First-principles data

## zincblende ZnTe, under 4.5 GPa
HSE06@PBE results
computed band gap: 2.63 eV
measured: ZnTe (F-43m) at ambient pressure: band gap = 2.3 eV (bulk)

## trigonal GaSrSiH in P3m1
PBE0@PBE results
computed band gap: 1.42 eV

## zincblende ZnS
HSE06 results
computed band gap: 3.47 eV
measured: band gap = 3.84 eV (β, zincblende)

## tetragonal Ga2CoRu in P4/mmm
PBEsol results
computed band gap: 0.00 eV

## tetragonal TiPbO3, biaxially strained by +2% in the (001) plane, cell otherwise fixed
r²SCAN results
computed band gap: 2.09 eV

## tetragonal Be2SeS in P-4m2, superlattice period 4 + 4
WC results
computed band gap: 3.30 eV

## rocksalt CaO, under 4 GPa
PBE0@PBE results
computed band gap: 6.35 eV
measured: CaO (Fm-3m) at ambient pressure: band gap = 7.0 eV

## Si2N2O in Cmc21, +2% uniaxial strain along [010]
PBE0@PBE results
computed band gap: 7.21 eV

## cubic HgF2 in Fm-3m, under 6 GPa
GW (G₀W₀@PBE) results
computed band gap: 2.61 eV

## CdCl2-type CdBr2 in R-3m
HSE06@PBE results
computed band gap: 3.80 eV
measured: band gap = 4.47 eV

## trigonal GeSi3 in P3m1, (0001) biaxial strain, ε = -2%
GW (G₀W₀@PBE) results
computed band gap: 0.84 eV

## 3C-SiC, under 4 GPa
GW (G₀W₀@PBE) results
computed band gap: 2.22 eV
measured: SiC (β (cubic, diamond-type), F-43m) at ambient pressure: band gap = 2.2 eV

## potarite (PdHg) in P4/mmm
LDA results
computed band gap: 0.00 eV

## tetragonal LiAg in I41/amd, cell parameters taken from AgAl
r²SCAN results
computed band gap: 0.00 eV

## c-BP, (001) biaxial strain, ε = -1.2%
PBEsol results
computed band gap: 0.96 eV
measured: unstrained BP (zincblende, F-43m): band gap = 2.1 eV (300 K)

## half-Heusler PtHfGe
GW (G₀W₀@PBEsol) results
computed band gap: 1.46 eV

## cubic ZnSe
r2SCAN+rVV10 results
computed band gap: 1.89 eV
measured: band gap = 2.82 eV

## NaCl-type BaSe, (001) biaxial strain, ε = +1.5%
PBE0@PBE results
computed band gap: 3.43 eV
measured: unstrained BaSe (Fm-3m): band gap = 3.7 eV

## InAl2As3 in I-4m2
PBE0@PBE results
computed band gap: 2.41 eV

## YGaN2 in P-4m2, at 2.5 GPa
AM05 results
computed band gap: 0.42 eV

## In2Al2P3As in P3m1
HSE06 results
computed band gap: 2.17 eV

## rocksalt YSb
PBEsol results
computed band gap: 0.00 eV

## rocksalt MgS
HSE06@PBE results
computed band gap: 3.90 eV

## KTaO3 in Pm-3m
HSE06@PBE results
computed band gap: 3.95 eV
measured: band gap = 3.5 eV (n-type)

## zinc-blende AlAs in F-43m, -0.5% uniaxial strain along [001]
PBE0 results
computed band gap: 2.76 eV
measured: unstrained AlAs (cubic, F-43m): band gap = 2.16 eV (indirect)

## rhombohedral V2TiB6 in R-3m
WC results
computed band gap: 0.00 eV

## tetragonal CaLi2GeO4 in I-42m, (001) biaxial strain, ε = +3%
PBEsol results
computed band gap: 4.01 eV

## rhombohedral YKS2 in R-3m
HSE06@PBE results
computed band gap: 3.36 eV
measured: YKS2 (R-3m): band gap = 4.01 eV (doped, band edge in photoluminescence excitation)

## antifluorite Na2Se, -3% uniaxial deformation along [001]
HSE06+D3(BJ) results
computed band gap: 3.03 eV

## tetragonal Pt2Si in I4/mmm, (001) biaxial strain, ε = -0.5%
LDA results
computed band gap: 0.00 eV

## rhombohedral ZrCdO3 in R-3
PBEsol results
computed band gap: 3.12 eV

## wurtzite InN, (0001) biaxial strain, ε = -1.5%
PBE+D4 results
computed band gap: 0.00 eV
measured: unstrained InN (P63mc): band gap = 0.7 eV (photoluminescence)